DFT results

compound	space group	observed	functional	result
CaIn₂Ni	Cmcm, orthorhombic	-	r2SCAN	enthalpy of formation -0.44 eV atom⁻¹
B₂S₆Sr₃	C2/c, monoclinic	volume 23.05 Å³/atom (diffraction)	r2SCAN	cell volume per atom 23.4 Å³ per atom
AgZn2AlS4	I-4	-	r2SCAN	shear modulus of elasticity 28 GPa; elastic modulus 75 GPa
Cd₅SSe₄	P3m1, trigonal	-	HSE06	calculated minimum direct energy gap 1.57 eV; calculated E_g^SOC 1.44 eV